Simulation summary

Task: estimate the DFT-r2SCAN result for Cs2GeW3O12 (C2).
Answer: r2SCAN band gap before spin-orbit correction 3.16 eV

Q: What does DFT-r2SCAN give for chromic anhydride (CrO3) (Pmc2_1)?
A: The r2SCAN band gap before spin-orbit correction is 1.89 eV.
Experimentally, CrO3 (Ama2) has a band gap of 2.0 eV.

Q: What does DFT-r2SCAN give for Zr2N2Se (P-3m1)?
A: The r2SCAN band gap before spin-orbit correction is 0.66 eV.

Q: What does DFT-r2SCAN give for HfZrO4 (P-4m2)?
A: The r2SCAN band gap before spin-orbit correction is 4.85 eV.

Task: estimate the DFT-r2SCAN result for Zr3Ni4Sb2As2 (I-42m).
Answer: r2SCAN band gap before spin-orbit correction 0.60 eV

Q: What does DFT-r2SCAN give for LaAt3 (Cmcm)?
A: The r2SCAN band gap before spin-orbit correction is 1.79 eV.

Q: What does DFT-r2SCAN give for Zr2CaSrO6 (Cmmm)?
A: The r2SCAN band gap before spin-orbit correction is 3.84 eV.

Task: estimate the DFT-r2SCAN result for NiBa4O6 (R-3c).
Answer: r2SCAN band gap before spin-orbit correction 1.25 eV

Task: estimate the DFT-r2SCAN result for V4Bi3LaO16 (C222).
Answer: r2SCAN band gap before spin-orbit correction 3.08 eV

Q: What does DFT-r2SCAN give for UCa2Cs2S6 (C2/m)?
A: The r2SCAN band gap before spin-orbit correction is 1.33 eV.

Q: What does DFT-r2SCAN give for Ba3SrC8O16 (P1)?
A: The r2SCAN band gap before spin-orbit correction is 3.73 eV.

Task: estimate the DFT-r2SCAN result for tetragonal yttrium oxide fluoride.
Answer: r2SCAN band gap before spin-orbit correction 5.59 eV
In experiments on YOF (R-3m), the band gap is 7.2 eV (powder).